DFT results

| formula | space group | case | experimental value | theory | remark | result |
|---|---|---|---|---|---|---|
| NiTa2Se2S3 | C2/m, no. 12 | - | - | r2SCAN+rVV10 | - | maximum local moment m_max 0.84 μB; magnetization 0.00 T; absolute spin polarisation at the Fermi level 0.0 %; min(E_non-FM) − E_FM -19 meV per magnetic atom |
| BaSiF6 | R-3m | - | - | r2SCAN+rVV10 | - | G 31 GPa; Young modulus 81 GPa |
| KMnN2 | Pnma | - | - | r²SCAN | - | formation energy per atom -0.3 eV/atom |
| Cs2CoO2 | C2/m, no. 12 | - | - | r2SCAN+rVV10 | - | ρ_calc 4.21 g/cm^3; E_compound − E_competing phases 110 meV per atom; cohesive energy of the solid 3.72 eV/atom |
| Gd2LuAu2 | P4/mbm, no. 127 | - | - | r²SCAN | - | compression modulus 78 GPa |
| CaAu6Si2 | I4/mmm | - | - | r²SCAN | - | ρ_calc 12.87 g/cm^3; E_compound − E_competing phases -26 meV per atom; cohesive energy of the solid 3.87 eV/atom; DOS(E_F) 0.31 per eV per atom |
| Tm2In | P63/mmc, no. 194 | compare: mixture | - | LDA | 4f moments left out | highest LDA on-site magnetic moment 0.00 μB |
| Cs2LiAuI6 | I4/mmm, no. 139 | - | - | r²SCAN | - | formation energy per atom -1.0 eV/atom |
| ReSCl | C2/m | - | - | GGA-PBE | - | formation energy per atom -0.7 eV/atom |
| TlLu6Sc5O18 | Pc, no. 7 | - | - | HSE | - | net spin moment 0.0 Bohr magnetons per atom |
| La3Cu2AuBi4 | I-42d | - | - | GGA-PBE | - | formation energy per atom -0.7 eV/atom |
| OII-HfO2 | - | - | HfO2 (monoclinic, P21/c): formation enthalpy = -1144.7 kJ/mol, or -3.9547 eV/atom (298 K) | GGA-PBE | - | formation energy per atom -3.3 eV/atom |
| CuAuTe2 | Pmm2, no. 25 | - | - | r²SCAN | - | formation energy per atom 0.0 eV/atom |
| CuS | P4/nmm, no. 129 | - | CuS (covellite, P63/mmc): formation enthalpy = -53.1 kJ/mol (298.15 K) | GGA-PBE | - | formation energy per atom -0.1 eV/atom |
| K4VBr6 | Im-3m, no. 229 | - | - | r2SCAN with spin-orbit coupling in second variation | - | r2SCAN m_orb at the site with the largest local moment -0.007 μB |
| Y2NiSi2 | Cmcm, no. 63 | - | - | r²SCAN | - | ρ_calc 4.91 g/cm^3; cohesive energy of the solid 5.28 eV/atom; DOS(E_F) 0.49 per eV per atom |
| K3FeF6 | R-3, no. 148 | - | - | r2SCAN+U | the magnetic order is undecided | maximum local moment m_max 4.10 μB; magnetization 0.35 T; min(E_non-FM) − E_FM 0.0 meV per magnetic atom |
| Ba3MnRu2O9 | P-3m1, no. 164 | - | - | r2SCAN+U | - | net spin moment 0.0 Bohr magnetons per atom |
| BaCaMgTe3 | Cmcm, no. 63 | - | - | HSE | - | calculated energy gap 2.2 eV |
| Li2AgIn | F-43m, no. 216 | - | volume = 17.74 Å³/atom (diffraction) | GGA-PBE | - | volume 18 A^3/atom |
| ZrAsTe | Immm, no. 71 | - | - | r²SCAN | - | compression modulus 50 GPa |
| MoSb2O6 | P-1, no. 2 | - | - | r²SCAN | - | electronic dielectric permittivity ε_el (r2SCAN meta-GGA) 5.42 |
| Cu2IO6 | C2/m, no. 12 | - | - | r²SCAN | - | calculated energy gap 0.0 eV |
| VRu2Ir5 | Cmmm, no. 65 | - | - | GGA-PBE | - | volume 14 A^3/atom |